Computed values

DFT-PBEsol run on Pb4CaO5 (No. 87) finished: cell volume per atom = 18.0 Å³ per atom
mTASK run on BaSbO3 (No. 12) finished: calculated E_g^dir = 2.411 eV; vs experiment: BaSbO3 (breathing-distorted cubic perovskite, Fm-3m): smallest direct gap 2.54 eV (powder, 300 K, diffuse reflectance spectroscopy)
MACE-MPA-0 (machine-learned potential) run on Ir3InB (No. 166) finished: elastic constant C44 = 49.81 GPa, Voigt-Reuss-Hill Poisson ratio ν_VRH = 0.323, polycrystalline longitudinal sound velocity = 4.262 km s⁻¹, aggregate shear-wave velocity V_S = 2.180 km s⁻¹, elastic Debye temperature θ_D = 296.5 K
DFT-r2SCAN run on Rh6CoNiAl8 (No. 139), +1.5% biaxial strain in the (001) plane finished: out-of-plane strain ε_⊥ for the (001) orientation = -1.079 %
DFT-PBEsol run on ZnIn2GeAs4 (No. 121) (remark: without LO-TO splitting) finished: ω_max(Γ) = 248 cm^-1
optB88-vdW run on carbon disulfide (CS2) (No. 136), at 4 GPa finished: elastic constant C11 = 30.58 GPa, elastic constant C12 = 31.21 GPa, elastic constant C13 = 21.72 GPa, elastic constant C33 = 40.36 GPa, elastic constant C44 = 10.40 GPa
GFN1-xTB (tight binding) run on tin (Sn) (No. 194) finished: compression modulus = 58 GPa; vs experiment: Sn (β, I41/amd): bulk modulus 55.081 GPa (isothermal)
WC run on Ga5Te6 (No. 12) finished: N(E) within ~0.4 eV of E_F = 0.327 states/eV per atom
DFT-r2SCAN run on Y3CuAg2Mg3 (P-62m) finished: cell volume per atom = 22.7 Å³ per atom
LDA (VWN) run on Pd6NiSn (No. 123) finished: N(E) within ~0.2 eV of E_F = 1.363 states/eV per atom
DFT-PBEsol run on ordered Sb2S0.5Se0.5Te2, two-dimensional (2D) nanosheet, +2% uniaxial strain along a shortest lattice vector, other dimensions held finished: calculated E_g^dir = 0.765 eV
DFT (LDA) run on dry ice (carbon dioxide), at 2 GPa (remark: doubtful) finished: m_h* (harmonic average over directions) = 3.142 m0